Crystal  Space group  Case  Theory  Result  experimental value
Co3NiSi8  Cmmm  +2% uniaxial strain along [010], other dimensions held  DFT (PBEsol)  average nearest-neighbor distance ⟨d_NN⟩ 2.309 Å; minimum first-shell coordination distance d_min of Co 2.300 Å; distance from cobalt to the furthest atom in its first coordination sphere 2.324 Å  -
CaAg2GeO4  I-42m  +0.8% uniaxial strain along [100]  PBE0@PBE  calculated electronic band gap 2.69 eV  -
tetragonal MoN  No. 139  -  PBE+D3(BJ)  volume 11.5 A^3/atom  MoN (P63mc): volume 10.01 Å³/atom (diffraction)
tetragonal HfZr2GeO8  No. 115  -  SevenNet-l3i5 (machine-learned potential)  volume 11.4 A^3/atom  -
tetragonal PbTiO3  -  -  DFT (PBEsol)  volume 12.6 A^3/atom  volume 12.66 Å³/atom (90 K, diffraction)
CuAlCl2Br2  Cm  -  hybrid DFT (HSE06)  calculated electronic band gap 3.17 eV  CuAlCl2Br2 (alloy, P-42c): optical gap 4.39 eV (diffuse reflectance onset)
In3Ga2AlAs6  Cm  -  DFT (PBEsol)  formation energy from the elements -0.25 eV atom⁻¹  -
B4 MgO  -  +1.6% [11-20] uniaxial strain, lateral dimensions fixed  DFT (PBEsol)  ΔE vs. the undeformed cell 1.637 meV per atom; axial stress under uniaxial loading (tensile positive) 3.024 GPa  -